Relaxed structures from a DFT study of interstitial Si in GaAs (F-43m); neutral

They can include metastable forms, forms that only their symmetry keeps from distorting, and reference structures, such as a clean host or a free molecule. Many lattices were held, and may come from another functional.

A supercell with the defect (32 As, 32 Ga and 1 Si atoms), relaxed in r2SCAN:
65
Lattice="0 11.3437 0 -11.3437 0 0 0 0 11.3437" pbc="T T T"
Ga -11.296 0.047 0.049
Ga -2.841 2.798 0.003
Ga -8.512 2.878 0.023
Ga -2.831 8.508 0
Ga -5.589 5.607 0.083
Ga -8.544 8.478 0.22
As -4.292 1.378 1.381
As -1.437 4.234 1.419
As -1.412 9.938 1.404
As -9.904 1.461 1.462
As -7.086 4.254 1.45
As -10 7.02 1.468
As -4.231 7.106 1.453
As -7.087 9.935 1.5
Ga -2.841 0.001 2.8
Ga -5.662 2.818 2.82
Ga -2.823 5.667 2.849
Ga -0.036 8.516 2.844
Ga -8.512 0.02 2.879
Ga -0.007 2.852 2.854
Ga -8.51 5.655 2.861
Ga -5.665 8.506 2.871
As -1.437 1.417 4.236
As -4.253 4.238 4.24
As -9.946 9.922 4.248
As -4.231 9.931 4.233
As -7.086 1.448 4.256
As -9.94 4.267 4.269
As -7.1 7.083 4.253
As -1.407 7.077 4.264
Ga -5.589 0.081 5.609
Ga -5.689 5.643 5.645
Ga -2.84 8.501 5.636
Ga -0.048 11.315 5.648
Ga -2.823 2.847 5.668
Ga -8.51 2.859 5.657
Ga -11.309 5.706 5.707
Ga -8.515 8.513 5.656
As -7.021 9.966 6.945
As -10 1.467 7.022
As -4.215 7.026 7.028
As -4.231 1.451 7.107
As -7.1 4.251 7.085
As -1.407 4.262 7.079
As -9.919 7.126 7.128
As -1.47 9.912 7.061
Ga -8.545 0.218 8.481
Ga -0.036 2.843 8.517
Ga -5.665 2.869 8.508
Ga -2.84 5.634 8.503
Ga -8.515 5.655 8.515
Ga -5.561 8.452 8.454
Ga -0.085 8.513 8.515
Ga -2.831 11.342 8.51
As -8.019 9.252 9.254
As -1.412 1.402 9.939
As -7.087 1.498 9.937
As -9.946 4.246 9.924
As -4.231 4.23 9.933
As -1.47 7.059 9.914
Si -10.136 9.912 9.914
As -4.248 9.913 9.915
As -7.021 6.943 9.968
Ga -0.048 5.646 11.317
Ga -5.739 11.293 11.295

A supercell with the defect (108 As, 108 Ga and 1 Si atoms), relaxed in r2SCAN:
217
Lattice="0 17.0155 0 -17.0155 0 0 0 0 17.0155" pbc="T T T"
Ga -8.528 2.823 0.003
Ga -16.882 16.894 0
Ga -14.187 14.279 0.916
As -15.592 1.42 1.444
As -9.968 1.389 1.388
As -4.253 1.417 1.405
As -12.767 4.255 1.411
As -7.099 4.251 1.405
As -1.424 4.252 1.409
As -15.605 7.091 1.407
As -9.934 7.097 1.404
As -4.262 7.094 1.406
As -12.789 9.942 1.417
As -7.106 9.936 1.407
As -1.411 9.942 1.405
As -9.963 12.799 1.416
As -4.26 12.766 1.407
As -7.1 15.601 1.408
As -1.415 15.598 1.427
As -15.735 12.659 1.625
As -12.643 15.82 1.86
Ga -8.517 0.015 2.817
Ga -2.84 0.003 2.829
Ga -11.339 2.842 2.824
Ga -5.671 2.841 2.818
Ga -0.009 2.841 2.833
Ga -14.186 5.674 2.827
Ga -8.508 5.679 2.82
Ga -2.846 5.672 2.82
Ga -11.35 8.516 2.822
Ga -5.684 8.512 2.82
Ga -0.007 8.507 2.824
Ga -2.847 11.348 2.825
Ga -8.533 11.354 2.818
Ga -5.679 14.184 2.825
Ga -14.174 11.286 2.936
Ga -0.098 14.209 2.948
Ga -11.258 14.171 3
Ga -14.233 0.177 3.057
As -7.093 1.427 4.234
As -9.921 4.262 4.237
As -4.262 4.26 4.241
As -12.767 7.095 4.239
As -7.093 7.092 4.24
As -1.432 7.093 4.237
As -9.933 9.929 4.245
As -4.262 9.923 4.236
As -7.1 12.764 4.238
As -4.264 15.602 4.244
As -1.43 1.425 4.252
As -15.608 4.267 4.251
As -15.619 9.886 4.298
As -1.475 12.748 4.31
As -12.763 12.752 4.311
As -15.63 15.618 4.318
As -9.855 15.626 4.335
As -12.739 1.537 4.372
Ga -5.682 11.342 5.649
Ga -11.334 0.023 5.706
Ga -5.676 0.011 5.653
Ga -0.037 0.025 5.71
Ga -8.503 2.847 5.656
Ga -2.848 2.845 5.662
Ga -14.195 2.917 5.736
Ga -11.34 5.68 5.651
Ga -5.677 5.676 5.661
Ga -0.015 5.679 5.657
Ga -14.178 8.484 5.687
Ga -8.508 8.508 5.656
Ga -2.848 8.507 5.657
Ga -11.334 11.325 5.699
Ga -0.015 11.339 5.692
Ga -14.19 14.191 5.707
Ga -8.46 14.18 5.711
Ga -2.875 14.192 5.693
As -15.611 1.444 7.101
As -9.906 1.442 7.098
As -4.268 1.428 7.076
As -12.751 4.305 7.112
As -7.091 4.259 7.081
As -1.431 4.263 7.077
As -15.613 7.085 7.08
As -9.921 7.087 7.072
As -4.261 7.09 7.08
As -12.764 9.909 7.096
As -7.089 9.921 7.072
As -1.438 9.914 7.088
As -15.611 12.759 7.101
As -9.912 12.759 7.092
As -4.275 12.754 7.08
As -12.76 15.611 7.102
As -7.061 15.612 7.101
As -1.449 15.605 7.105
Ga -14.19 0.019 8.507
Ga -8.487 0.017 8.502
Ga -2.863 0.016 8.507
Ga -5.677 2.842 8.503
Ga -11.334 2.861 8.501
Ga -0.019 2.854 8.507
Ga -14.187 5.7 8.5
Ga -8.509 5.673 8.5
Ga -2.846 5.673 8.501
Ga -11.337 8.491 8.497
Ga -5.677 8.506 8.498
Ga -0.016 8.495 8.495
Ga -14.185 11.333 8.503
Ga -8.496 11.336 8.497
Ga -2.856 11.339 8.493
Ga -11.333 14.181 8.501
Ga -5.655 14.185 8.497
Ga -0.017 14.186 8.508
As -12.759 1.446 9.899
As -7.083 1.427 9.934
As -1.444 1.433 9.91
As -15.612 4.293 9.894
As -9.918 4.262 9.931
As -4.261 4.256 9.921
As -12.753 7.073 9.913
As -7.091 7.087 9.917
As -1.429 7.085 9.923
As -15.609 9.904 9.901
As -9.912 9.905 9.9
As -4.262 9.919 9.919
As -12.759 12.756 9.903
As -7.055 12.752 9.888
As -1.445 12.758 9.903
As -15.61 15.607 9.912
As -9.904 15.606 9.897
As -4.271 15.607 9.921
Ga -11.335 0.015 11.293
Ga -0.023 0.016 11.318
Ga -8.508 2.837 11.35
Ga -2.847 2.841 11.346
Ga -14.178 2.895 11.283
Ga -11.341 5.67 11.35
Ga -5.678 5.669 11.338
Ga -0.013 5.671 11.346
Ga -14.189 8.468 11.299
Ga -8.505 8.501 11.338
Ga -2.846 8.502 11.337
Ga -11.334 11.325 11.295
Ga -5.669 11.34 11.34
Ga -0.024 11.326 11.294
Ga -14.171 14.188 11.311
Ga -8.445 14.192 11.273
Ga -2.858 14.185 11.319
Ga -5.668 0.009 11.356
As -9.823 12.721 12.634
As -15.631 1.515 12.651
As -12.752 9.865 12.683
As -1.429 9.923 12.746
As -15.631 12.749 12.679
As -12.757 15.634 12.691
As -1.445 15.593 12.716
As -9.935 1.415 12.752
As -4.245 1.418 12.775
As -12.764 4.255 12.76
As -7.089 4.252 12.764
As -1.433 4.256 12.766
As -15.606 7.086 12.756
As -9.92 7.088 12.762
As -4.262 7.084 12.756
As -7.083 9.913 12.755
As -4.259 12.762 12.754
As -7.092 15.601 12.759
Ga -14.26 11.238 14.009
Ga -11.223 14.168 13.97
Ga -14.278 0.077 14.059
Ga -0.022 14.167 14.113
Ga -11.355 2.822 14.184
Ga -5.674 2.831 14.182
Ga -0.012 2.831 14.173
Ga -14.189 5.666 14.176
Ga -8.51 5.664 14.18
Ga -2.851 5.667 14.176
Ga -11.349 8.502 14.169
Ga -5.675 8.495 14.175
Ga -0.023 8.498 14.167
Ga -8.494 11.337 14.163
Ga -2.851 11.333 14.171
Ga -5.671 14.183 14.175
Ga -8.524 17.012 14.18
Ga -2.81 17.012 14.182
As -12.637 12.557 15.233
Si -15.65 15.616 15.354
As -12.807 1.402 15.561
As -7.102 1.415 15.595
As -1.35 1.356 15.622
As -15.604 4.244 15.595
As -9.934 4.248 15.592
As -4.244 4.233 15.6
As -12.768 7.091 15.59
As -7.093 7.082 15.594
As -1.431 7.084 15.593
As -15.605 9.919 15.573
As -9.94 9.94 15.588
As -4.265 9.919 15.591
As -7.096 12.762 15.59
As -1.434 12.768 15.562
As -9.952 15.565 15.571
As -4.248 15.598 15.592
As -13.492 14.734 15.794
Ga -5.674 -0.001 17.005
Ga -14.179 2.826 17.014
Ga -2.802 2.801 16.996
Ga -11.349 5.67 17.007
Ga -5.669 5.66 17.006
Ga -0.005 5.667 17.005
Ga -14.188 8.508 17.004
Ga -8.513 8.512 17.001
Ga -2.838 8.512 17.01
Ga -5.677 11.344 17.006
Ga -11.372 11.362 17.012
Ga -0.016 11.355 16.957
Ga -8.514 14.187 16.999
Ga -2.829 14.181 17.013
Ga -11.439 16.947 16.988

A supercell with the defect (108 As, 108 Ga and 1 Si atoms), relaxed in r2SCAN:
217
Lattice="0 17.0155 0 -17.0155 0 0 0 0 17.0155" pbc="T T T"
Ga -5.675 -0.001 -0.001
Ga -8.52 2.825 0.006
Ga -2.842 2.838 -0.001
Ga -14.18 2.888 0.027
Ga -11.34 5.684 0.005
Ga -5.674 5.659 0.004
Ga -0.011 5.678 0.004
Ga -14.188 8.504 0.003
Ga -8.485 8.491 0.007
Ga -2.85 8.5 0.002
Ga -5.673 11.343 0.003
Ga -8.504 14.178 0.003
Ga -2.841 14.177 0
Ga -16.986 0.054 0.054
Ga -11.268 11.258 0.082
Ga -14.19 14.149 0.227
As -9.958 1.393 1.393
As -4.259 1.417 1.417
As -7.098 4.245 1.418
As -12.754 4.28 1.439
As -1.424 4.254 1.421
As -15.604 7.089 1.424
As -9.92 7.093 1.426
As -4.262 7.081 1.422
As -7.087 9.925 1.426
As -1.433 9.917 1.421
As -9.907 12.764 1.449
As -4.26 12.765 1.422
As -7.094 15.598 1.421
As -1.425 15.611 1.418
As -15.576 1.461 1.461
As -12.769 9.896 1.45
As -15.666 12.7 1.476
As -12.742 15.614 1.513
Ga -8.52 0.006 2.825
Ga -2.842 0 2.837
Ga -11.339 2.83 2.83
Ga -5.675 2.834 2.834
Ga -8.506 5.667 2.837
Ga -2.841 5.67 2.838
Ga -5.672 8.504 2.839
Ga -0.009 8.505 2.838
Ga -2.845 11.343 2.836
Ga -5.677 14.18 2.839
Ga -14.18 0.028 2.887
Ga -0.003 2.858 2.857
Ga -14.184 5.684 2.85
Ga -11.34 8.493 2.859
Ga -14.18 11.32 2.867
Ga -8.493 11.341 2.855
Ga -11.32 14.176 2.886
Ga -0.034 14.194 2.858
As -7.098 1.418 4.245
As -9.925 4.249 4.249
As -12.754 1.439 4.28
As -1.424 1.421 4.254
As -15.601 4.271 4.271
As -4.26 4.252 4.253
As -12.765 7.088 4.27
As -7.091 7.087 4.254
As -1.425 7.088 4.256
As -15.608 9.911 4.269
As -9.924 9.925 4.262
As -4.256 9.922 4.256
As -12.767 12.757 4.269
As -7.081 12.761 4.267
As -1.434 12.758 4.265
As -15.608 15.6 4.266
As -9.909 15.605 4.276
As -4.259 15.598 4.252
Ga -11.34 0.005 5.683
Ga -5.674 0.004 5.659
Ga -0.011 0.005 5.677
Ga -8.506 2.837 5.667
Ga -2.841 2.838 5.669
Ga -14.184 2.851 5.683
Ga -11.34 5.667 5.667
Ga -5.673 5.671 5.671
Ga -0.006 5.682 5.682
Ga -14.182 8.503 5.682
Ga -8.506 8.505 5.673
Ga -2.839 8.507 5.673
Ga -11.345 11.338 5.679
Ga -5.666 11.34 5.677
Ga -0.006 11.344 5.677
Ga -14.188 14.18 5.681
Ga -8.5 14.179 5.68
Ga -2.848 14.18 5.674
As -15.604 1.423 7.089
As -9.92 1.426 7.093
As -4.262 1.422 7.081
As -12.765 4.27 7.088
As -7.091 4.254 7.087
As -1.425 4.256 7.088
As -15.605 7.097 7.097
As -9.924 7.084 7.084
As -4.257 7.089 7.089
As -12.765 9.92 7.091
As -7.089 9.922 7.089
As -1.423 9.923 7.091
As -15.605 12.759 7.094
As -9.927 12.762 7.089
As -4.251 12.756 7.093
As -12.765 15.6 7.093
As -7.08 15.6 7.077
As -1.431 15.599 7.088
Ga -14.188 0.003 8.504
Ga -8.485 0.007 8.491
Ga -2.85 0.002 8.499
Ga -5.672 2.84 8.504
Ga -0.009 2.838 8.505
Ga -11.34 2.859 8.492
Ga -14.182 5.682 8.503
Ga -8.506 5.673 8.504
Ga -2.839 5.673 8.506
Ga -11.344 8.499 8.499
Ga -5.672 8.507 8.507
Ga -0.004 8.514 8.514
Ga -14.184 11.334 8.505
Ga -8.511 11.339 8.502
Ga -2.833 11.341 8.512
Ga -11.346 14.178 8.505
Ga -5.676 14.178 8.49
Ga -0.018 14.177 8.504
As -7.087 1.425 9.925
As -1.433 1.421 9.917
As -12.769 1.45 9.896
As -15.608 4.269 9.911
As -9.924 4.261 9.925
As -4.256 4.256 9.922
As -12.765 7.09 9.92
As -7.089 7.088 9.923
As -1.423 7.091 9.923
As -15.606 9.93 9.93
As -9.925 9.912 9.913
As -4.256 9.923 9.924
As -12.764 12.751 9.913
As -7.083 12.755 9.907
As -1.42 12.754 9.93
As -15.611 15.595 9.912
As -9.897 15.598 9.895
As -4.279 15.6 9.905
Ga -5.673 0.003 11.342
Ga -11.268 0.083 11.258
Ga -2.845 2.837 11.343
Ga -14.18 2.868 11.32
Ga -8.493 2.855 11.341
Ga -11.345 5.679 11.338
Ga -5.666 5.678 11.34
Ga -0.006 5.677 11.343
Ga -14.184 8.505 11.334
Ga -8.511 8.502 11.339
Ga -2.833 8.512 11.341
Ga -11.35 11.323 11.322
Ga -5.677 11.338 11.338
Ga -14.183 14.18 11.32
Ga -8.485 14.18 11.32
Ga -2.873 14.173 11.308
Ga -0.038 16.989 11.322
Ga -16.992 11.365 11.365
As -12.688 15.639 12.61
As -15.666 1.475 12.7
As -9.872 12.709 12.709
As -1.481 15.585 12.721
As -9.907 1.449 12.765
As -4.26 1.422 12.765
As -12.767 4.268 12.757
As -7.081 4.267 12.761
As -1.434 4.264 12.758
As -15.605 7.094 12.759
As -9.927 7.089 12.762
As -4.251 7.093 12.757
As -12.764 9.913 12.752
As -7.083 9.907 12.755
As -1.42 9.93 12.754
As -15.596 12.79 12.79
As -4.267 12.754 12.754
As -7.091 15.598 12.758
Ga -14.19 0.228 14.148
Ga -11.242 14.13 14.13
Ga -8.504 0.003 14.177
Ga -2.841 0 14.177
Ga -5.677 2.839 14.18
Ga -11.32 2.886 14.176
Ga -0.034 2.858 14.193
Ga -14.188 5.681 14.18
Ga -8.5 5.68 14.179
Ga -2.848 5.675 14.18
Ga -11.346 8.505 14.178
Ga -5.676 8.491 14.177
Ga -0.018 8.504 14.176
Ga -14.183 11.32 14.18
Ga -8.485 11.321 14.18
Ga -2.873 11.309 14.173
Ga -5.673 14.177 14.177
Ga -0.103 14.175 14.174
As -13.728 14.929 14.929
As -7.094 1.42 15.599
As -1.425 1.417 15.611
As -12.742 1.513 15.614
As -15.608 4.266 15.6
As -9.909 4.276 15.605
As -4.259 4.252 15.598
As -12.765 7.093 15.601
As -7.08 7.077 15.601
As -1.431 7.088 15.599
As -15.611 9.911 15.596
As -9.897 9.894 15.599
As -4.279 9.905 15.6
As -12.688 12.609 15.639
As -1.481 12.721 15.586
As -7.091 12.758 15.598
Si -15.84 15.582 15.582
As -9.919 15.588 15.589
As -4.258 15.597 15.597
Ga -0.038 11.323 16.988
Ga -11.4 16.977 16.977

A supercell with the defect (32 As, 32 Ga and 1 Si atoms), relaxed in HSE06 with r2SCAN's correction to the forces for the k-mesh:
65
Lattice="0 11.3332 0 -11.3332 0 0 0 0 11.3332" pbc="T T T"
Ga -2.839 2.801 0.003
Ga -8.512 2.872 0.02
Ga -2.844 8.5 0.002
Ga -11.308 0.056 0.066
Ga -5.588 5.592 0.082
Ga -8.468 8.445 0.238
As -4.288 1.388 1.384
As -1.436 4.238 1.417
As -7.088 4.252 1.449
As -1.421 9.927 1.406
As -9.9 1.461 1.463
As -9.988 7.032 1.458
As -4.237 7.096 1.451
As -7.068 9.942 1.513
Ga -2.839 0.007 2.8
Ga -5.664 2.823 2.821
Ga -2.826 5.663 2.847
Ga -0.036 8.513 2.845
Ga -8.512 0.025 2.884
Ga -0.012 2.856 2.854
Ga -8.51 5.66 2.859
Ga -5.661 8.498 2.875
As -1.437 1.422 4.235
As -4.254 4.241 4.24
As -4.226 9.926 4.221
As -7.084 1.453 4.252
As -9.934 4.268 4.266
As -7.1 7.084 4.257
As -1.409 7.072 4.258
As -9.939 9.917 4.251
Ga -5.587 0.076 5.591
Ga -5.689 5.644 5.646
Ga -2.853 8.489 5.625
Ga -0.052 11.31 5.647
Ga -2.826 2.848 5.666
Ga -8.511 2.857 5.656
Ga -11.301 5.704 5.704
Ga -8.505 8.519 5.668
As -7.002 9.976 6.945
As -9.989 1.458 7.027
As -4.229 7.035 7.032
As -1.492 9.91 7.04
As -4.237 1.452 7.094
As -7.101 4.251 7.08
As -1.409 4.262 7.075
As -9.917 7.129 7.127
Ga -8.483 0.201 8.432
Ga -2.846 0 8.5
Ga -0.039 2.839 8.513
Ga -5.668 2.865 8.499
Ga -2.852 5.631 8.492
Ga -8.513 5.655 8.511
Ga -5.597 8.462 8.452
Ga -0.129 8.499 8.487
As -8.118 9.223 9.275
As -1.42 1.4 9.929
As -7.082 1.491 9.928
As -9.94 4.245 9.915
As -4.231 4.223 9.921
As -1.484 7.051 9.908
Si -10.199 9.924 9.879
As -4.26 9.906 9.907
As -7.005 6.932 9.957
Ga -0.049 5.649 11.306
Ga -5.73 11.293 11.292

A supercell with the defect (32 As, 32 Ga and 1 Si atoms), relaxed in HSE06 with r2SCAN's correction to the forces for the k-mesh:
65
Lattice="0 11.3332 0 -11.3332 0 0 0 0 11.3332" pbc="T T T"
Ga -2.843 2.798 0.005
Ga -8.511 2.877 0.023
Ga -2.841 8.502 0.001
Ga -11.301 0.058 0.059
Ga -5.589 5.598 0.081
Ga -8.504 8.447 0.221
As -4.294 1.382 1.381
As -1.44 4.235 1.419
As -7.086 4.253 1.45
As -1.419 9.93 1.403
As -9.9 1.464 1.463
As -9.994 7.023 1.463
As -4.235 7.098 1.452
As -7.082 9.931 1.5
Ga -2.843 0.004 2.799
Ga -5.664 2.82 2.821
Ga -2.827 5.664 2.848
Ga -0.04 8.512 2.843
Ga -8.511 0.022 2.878
Ga -0.013 2.854 2.855
Ga -8.51 5.656 2.859
Ga -5.666 8.5 2.87
As -1.44 1.419 4.234
As -4.255 4.239 4.238
As -9.94 9.916 4.247
As -4.23 9.925 4.225
As -7.086 1.451 4.252
As -9.935 4.267 4.267
As -7.1 7.082 4.252
As -1.41 7.074 4.261
Ga -5.589 0.081 5.598
Ga -5.69 5.643 5.643
Ga -2.849 8.493 5.63
Ga -0.054 11.307 5.646
Ga -2.827 2.847 5.665
Ga -8.51 2.858 5.656
Ga -11.302 5.704 5.705
Ga -8.51 8.513 5.659
As -7.011 9.964 6.941
As -9.994 1.464 7.022
As -4.224 7.029 7.028
As -4.235 1.452 7.098
As -7.1 4.253 7.081
As -1.41 4.261 7.073
As -9.914 7.127 7.127
As -1.482 9.908 7.05
Ga -8.504 0.22 8.448
Ga -2.841 0 8.502
Ga -0.04 2.843 8.513
Ga -5.666 2.869 8.501
Ga -2.849 5.63 8.493
Ga -8.51 5.658 8.513
Ga -5.583 8.452 8.452
Ga -0.112 8.499 8.499
As -8.075 9.251 9.25
As -1.419 1.404 9.929
As -7.082 1.5 9.93
As -9.94 4.248 9.916
As -4.23 4.226 9.924
As -1.482 7.051 9.907
Si -10.171 9.904 9.904
As -4.257 9.906 9.906
As -7.011 6.942 9.964
Ga -0.054 5.645 11.308
Ga -5.738 11.287 11.287

A supercell with the defect (32 As, 32 Ga and 1 Si atoms), relaxed in PBEsol with r2SCAN's correction to the forces for the k-mesh:
65
Lattice="0 11.3667 0 -11.3667 0 0 0 0 11.3667" pbc="T T T"
Ga -2.865 2.799 0.007
Ga -8.534 2.887 0.022
Ga -2.833 8.533 0.002
Ga -11.315 0.057 0.058
Ga -5.598 5.636 0.094
Ga -8.624 8.506 0.219
As -4.329 1.365 1.364
As -1.455 4.24 1.422
As -1.416 9.968 1.407
As -9.925 1.477 1.476
As -7.106 4.27 1.451
As -10.044 7.019 1.482
As -4.235 7.136 1.464
As -7.123 9.947 1.495
Ga -2.865 0.007 2.8
Ga -5.68 2.817 2.817
Ga -8.534 0.021 2.888
Ga -0.019 2.865 2.866
Ga -8.534 5.666 2.87
Ga -2.835 5.679 2.86
Ga -5.688 8.531 2.878
Ga -0.048 8.534 2.852
As -1.455 1.423 4.24
As -4.271 4.243 4.242
As -4.25 9.958 4.248
As -7.106 1.452 4.269
As -9.971 4.284 4.283
As -7.123 7.102 4.26
As -1.414 7.093 4.279
As -9.974 9.944 4.255
Ga -5.598 0.094 5.637
Ga -5.714 5.647 5.648
Ga -2.848 8.523 5.649
Ga -8.534 2.869 5.667
Ga -2.835 2.859 5.68
Ga -11.327 5.733 5.733
Ga -8.537 8.536 5.668
Ga -0.065 11.338 5.653
As -10.044 1.483 7.018
As -4.221 7.026 7.025
As -7.05 9.992 6.969
As -4.235 1.465 7.135
As -7.123 4.261 7.101
As -1.414 4.28 7.092
As -1.47 9.931 7.085
As -9.931 7.158 7.157
Ga -2.833 0.001 8.534
Ga -8.624 0.219 8.507
Ga -5.688 2.877 8.532
Ga -0.048 2.852 8.535
Ga -2.848 5.648 8.524
Ga -8.537 5.667 8.537
Ga -5.552 8.458 8.459
Ga -0.065 8.547 8.548
As -7.976 9.264 9.263
As -7.123 1.496 9.946
As -9.974 4.255 9.943
As -1.47 7.085 9.93
Si -10.126 9.949 9.949
As -4.256 9.93 9.93
As -1.416 1.408 9.967
As -4.25 4.248 9.957
As -7.05 6.97 9.991
Ga -0.065 5.652 11.339
Ga -5.786 11.293 11.294
